| compound | space group | case | method | remark | result | measured |
|---|---|---|---|---|---|---|
| SnSi2 | Fm-3m | - | PW91 | doubtful: it includes the strain energy of another functional's geometry | energy difference ΔE with respect to the I-4m2 phase 606.3 meV per atom | - |
| cubic SrTiO3 | - | - | PBEsol | - | Poisson's ratio from the Hill-averaged bulk and shear moduli 0.238; longitudinal acoustic velocity (polycrystalline average) 8.153 km s⁻¹; v_t (polycrystal) 4.782 km s⁻¹; elastic Debye temperature θ_D 694.1 K | Poisson's ratio 0.226 (perovskite, 298 K, Hill average of single-crystal elastic constants, ultrasonic pulse), longitudinal speed of sound 8.03 km/s (perovskite, isotropic aggregate), transverse speed of sound 4.778 km/s (perovskite, 298 K, Hill average of single-crystal elastic constants, ultrasonic pulse), Debye temperature 515 K (from heat capacity below 9 K, on a single crystal) |
| L12 TaAl3 | - | - | SevenNet-0 (machine-learned potential) | - | formation energy -0.36 eV/atom | TaAl3 (I4/mmm): formation enthalpy -95.3 kJ/mol (298 K, Knudsen effusion mass spectrometry) |
| CoNi2Si6 | No. 164 | - | PBE | - | DOS near E_F (about ±0.2 eV) 0.173 states/eV per atom | - |
| Zr5WN6 | No. 12 | - | r2SCAN | - | DOS near E_F (about ±0.4 eV) 0.357 states/eV per atom | - |
| ScYAlN3 | No. 156 | - | PBEsol | - | incompressibility 203 GPa | - |
| Co3NiGe4 | No. 146 | - | PET-OMat-S (machine-learned potential) | - | formation energy -0.21 eV/atom | - |
| hcp Ag | - | - | PET-OMat-S (machine-learned potential) | - | incompressibility 87 GPa | Ag (fcc, Fm-3m): bulk modulus 100 GPa (commercial purity) |
| HfTaSi | No. 46 | - | PBEsol | - | theoretical density 12.73 g/cm3; mean nearest-neighbor separation 2.638 Å; a 5.106 Å; unit-cell parameter b 6.302 Å; c lattice constant 6.284 Å; Ta-site bond length averaged over the 4 nearest neighbours 2.678 Å | - |
| In2GaAlO6 | No. 8 | +0.8% uniaxial strain parallel to [010] | PBE | - | calculated VBM–CBM gap 1.61 eV | - |
| Ti4In2CN | P-3m1 | +3% uniaxial strain along [11-20] | PBEsol | - | a 3.103 Å; c lattice constant 13.79 Å; theoretical density 6.345 g/cm3; mean nearest-neighbor separation 2.303 Å; smallest first-neighbour distance of indium 2.976 Å; first-shell In bond distance (max.) 3.187 Å | - |
| SnGe3S4 | Pm | - | PBE | - | hole effective mass (harmonic mean over directions) 0.442 m₀ | - |
| MgZnO2 | No. 122 | - | PET-OMat-S (machine-learned potential) | - | incompressibility 120 GPa | - |
| Ca4GeN4 | No. 14 | - | r2SCAN+D3(BJ)-ATM | - | calculated E_g^dir 1.840 eV | - |
| TaMnGa2 | No. 65 | - | PBEsol | - | mean atomic volume 14.6 Å³ per atom | - |
| In2AsSb | No. 26 | - | PBE | - | total-energy difference E − E(ordered P3m1) -10.00 meV per atom | - |
| RuPtNi2Al8 | No. 5 | - | PET-OMat-S (machine-learned potential) | - | formation energy -0.51 eV/atom | - |
| Sr2MgReS6 | No. 225 | - | PBE | - | DOS near E_F (about ±0.2 eV) 0.682 states/eV per atom | - |
| Ga-I | - | - | SevenNet-l3i5 (machine-learned potential) | without LO-TO splitting | highest-frequency Γ mode without LO–TO splitting 182 cm⁻¹ | highest zone-centre phonon 246 cm⁻¹ (Raman scattering) |
| anatase-type ZrO2 | I41/amd | - | PBEsol | - | static dielectric constant κ 15.5 | ZrO2 (phase not stated): static permittivity 25 |
| Mg4Zn3O7 | No. 8 | - | LDA | - | electron effective mass m* 0.28 m₀ | - |
| B4Ge | No. 166 | - | vdW-DF2 | - | DOS near E_F (about ±0.4 eV) 0.019 states/eV per atom | - |
| Pb2CGe | No. 160 | [0001]–[1-100] shear strain: +3.6% | PBEsol | - | mean nearest-neighbor separation 2.405 Å; smallest first-neighbour distance of lead 2.278 Å; first-shell Pb bond distance (max.) 2.433 Å | - |
| SiSe2 | No. 152 | (0001) plane strained biaxially by -0.5% | PET-OMat-S+D3(BJ) (machine-learned potential) | - | mean atomic volume 24.3 Å³ per atom | unstrained SiSe2 (Ibam): volume 28.28 Å³/atom (diffraction) |
| Pb2ZrSnSe6 | No. 8 | - | LAK | - | electron effective mass m* 0.67 m₀ | - |
| Ge15C | No. 38 | - | PBEsol | - | DOS near E_F (about ±0.4 eV) 0.087 states/eV per atom | - |
| Na3NbO8 | No. 121 | (001) plane strained biaxially by -2% | PBE | - | hole effective mass (harmonic mean over directions) 5.720 m₀; elastic strain energy 4.508 meV per atom; average of the two in-plane principal stresses (tension taken as positive) -2.704 GPa | - |
| SnSi3C2Ge2 | No. 160 | - | rev-vdW-DF2 | - | DOS near E_F (about ±0.2 eV) 0.238 states/eV per atom | - |
| V3Co3SnGeSi2 | No. 6 | lattice parameters set to Mo3Co3SnGeSi2 values | r2SCAN | - | DOS near E_F (about ±0.2 eV) 0.801 states/eV per atom; degree of spin polarisation around E_F 13.20 %; largest local magnetic moment (spin contribution) 1.354 μ_B | - |
| 3C-SiC | F-43m | +1.5% biaxial strain in the (001) plane | PBE0 | - | calculated E_g^dir 6.384 eV | unstrained SiC (cubic, F-43m): smallest direct gap 6.0 eV (300 K) |
| HfZrN2 | No. 123 | -0.5% uniaxial strain parallel to [110] | PBE | - | DOS near E_F (about ±0.2 eV) 0.319 states/eV per atom; mean carrier speed at the Fermi energy 9.815 10⁵ m/s; elastic strain energy 0.546 meV per atom; uniaxial stress σ (positive in tension) -2.622 GPa | - |
| Ca2WTeO8 | I-4 | - | LAK | doubtful | hole effective mass (harmonic mean over directions) 2.945 m₀ | - |